First-principles data

crystal & symmetry & system & functional & remark & result & lab value \\
\hline
Ni2P2S3Se3 & R3 & - & LDA & - & calculated band gap 0.27 eV & - \\
hafnium titanium vanadium oxide Hf$_{2}$TiVO$_{8}$ & Pm & +2.25% equibiaxial strain in (010) & PBE & - & calculated band gap 0.44 eV & - \\
Sr2AlNbO6 & P4/mmm & -3% biaxial strain in the (100) plane & r2SCAN & - & calculated band gap 0.81 eV & - \\
GeCrTe3 & R-3 & +2% biaxial strain in the (0001) plane & LDA+U & - & largest spin moment on one atom 3.541 μB & unstrained GeCrTe3 (layered van der Waals crystal, ferromagnetic, R-3): ordered moment 3 μB (single crystal, for Cr, 10 K, magnetization) \\
iron silicide FeSi & P6$_{3}$/mmc & - & MACE-MPA-0 (machine-learned potential) & - & energy relative to the P213 structure 729.3 meV/atom & - \\
AsTe & Fm-3m & +1% biaxial strain in the (001) plane & PBEsol & - & lowest optical phonon at the zone centre (negative if imaginary) 143.7 cm⁻¹ & - \\
intermetallic IrCo$_{6}$ & Cmcm & - & SevenNet-l3i5 (machine-learned potential) & - & volume 12.1 Å³ per atom & - \\
ZnGeN2 & P-6m2 & - & PET-OMAD-S (machine-learned potential) & doubtful: it includes the strain energy of another functional's geometry & energy of formation 0.61 eV per atom & - \\
intermetallic Ni$_{3}$AgIn$_{6}$ & P3m1 & (11$\bar{2}$0)-plane biaxial strain: -3.6%, cell clamped out of plane & LAK & - & density of states within about 0.2 eV of the Fermi level 0.226 states/eV per atom & - \\
copper magnesium selenide CuMgSe$_{2}$ & R3m & - & r2SCAN & - & density 4.403 g/cm³; mean distance to the nearest neighbour 2.438 Å; lattice constant a 4.011 Å; lattice constant c 19.96 Å; mean distance from the Mg site to its 4 nearest neighbours 2.528 Å & - \\
ordered Cd$_{0.875}$Zn$_{0.125}$Se & P3m1 & +3.6% [11$\bar{2}$0]/[0001] shear strain & HSE06@PBE & - & calculated smallest direct gap 1.359 eV & - \\
GeSiCSn & R3m & - & LDA & - & energy of formation 0.46 eV per atom & - \\
ordered LaCl$_{1.5}$I$_{1.5}$ & Amm2 & uniaxially strained by -1.5% along [100] & PBE+D3(BJ) & - & energy relative to the unstrained cell 1.079 meV/atom; uniaxial stress, positive in tension -0.757 GPa & - \\
CuPt-ordered Ga$_{0.5}$Al$_{0.5}$As & R3m & uniaxially strained by -1.5% along [0001] & PBEsol & - & mean electron mass 0.06 electron masses & - \\
lead zirconium titanium oxide Pb$_{3}$ZrTi$_{2}$O$_{9}$ & Cm & +0.5% equibiaxial strain in (001) & WC & doubtful & mean electron mass 0.84 electron masses & - \\
platinum silicide PtSi & P2$_{1}$3 & - & PBEsol & - & density of states within about 0.2 eV of the Fermi level 0.211 states/eV per atom & - \\
intermetallic CoNi$_{2}$Cu$_{2}$ & R3m & - & PBEsol & - & lattice constant a 2.467 Å; lattice constant c 30.49 Å; density 9.407 g/cm³; mean distance to the nearest neighbour 2.447 Å & - \\
molybdenum tin sulfide Mo$_{3}$SnS$_{8}$ & Pmm2 & -1.2% equibiaxial strain in (010) & GFN1-xTB (tight binding) & doubtful: it relaxed to a cell whose proportions differ from the given one's by over 8% & density of states within about 0.4 eV of the Fermi level 0.176 states/eV per atom; energy relative to the unstrained cell 2.995 meV/atom; mean in-plane stress, positive in tension -2.258 GPa & - \\
Ba$_{2}$Mn$_{2}$Sb$_{3}$Bi & I4mm & +1.5% equibiaxial strain in (001) & PET-OMat-S (machine-learned potential) & - & volume 31.8 Å³ per atom & - \\
vanadium tin sulfide VSnS$_{4}$ & - & 2D sheet, +2% in-plane uniaxial strain perpendicular to the shortest lattice vector, other dimensions fixed & PBE & - & density of states within about 0.2 eV of the Fermi level 0.429 states/eV per atom; spin polarisation near the Fermi level 61.28 %; largest spin moment on one atom 0.726 μB & - \\
tin lead carbide SnPb$_{3}$C$_{4}$ & P3m1 & - & MACE-MPA-0 (machine-learned potential) & - & lowest optical phonon at the zone centre (negative if imaginary) 42.58 cm⁻¹ & - \\
ilmenite-type MnSnO$_{3}$ & - & -3% equibiaxial strain in (0001) & PBE & - & strain normal to the (0001) plane 3.104 % & - \\
platinum silicide Pt$_{2}$Si$_{3}$ & P6$_{3}$/mmc & uniaxially strained by +1% along [1$\bar{1}$00] & PBE & - & volume 16.3 Å³ per atom & - \\
PbSe & - & sheet & HSEsol & doubtful & electron affinity 2.58 eV & - \\
ZrGe$_{3}$O$_{8}$ & C222 & +0.5% equibiaxial strain in (001) & PBE & - & longest distance from Ge to its first shell of neighbours 2.014 Å; strain normal to the (001) plane -0.511 % & - \\
Cu$_{2}$Ga$_{2}$HfSnO$_{8}$ & Imm2 & lattice fixed to that of Cu$_{2}$In$_{2}$HfSnO$_{8}$ & r2SCAN & - & net moment 0.03 μB per atom & - \\
MoN & P63/mmc & -1% biaxial strain in the (0001) plane & PBE+rVV10L & - & density of states at the Fermi level 0.365 states/eV per atom; energy relative to the unstrained cell 4.806 meV/atom; mean in-plane stress, positive in tension -7.561 GPa & - \\
BaCdPF & P4/nmm & - & LDA & doubtful & static permittivity 17.4 & - \\
Ag$_{6}$STeI$_{2}$ & C2 & - & LAK & - & calculated band gap 1.09 eV & - \\
niobium chromium silicide NbCrSi & P3m1 & - & PBEsol & - & resistivity times mean free path, ρλ (in the basal plane) 10.25 10⁻¹⁶ Ω m²; resistivity times mean free path, ρλ (along c) 8.121 10⁻¹⁶ Ω m² & - \\
copper indium sulfide CuInS$_{2}$ & R3m & - & MS2 & doubtful: it includes the strain energy of another functional's geometry & energy relative to the I-42d structure 41.07 meV/atom & - \\
indium selenide InSe & I4/mcm & uniaxially strained by -1% along [001] & PBEsol & - & volume 26.3 Å³ per atom & - \\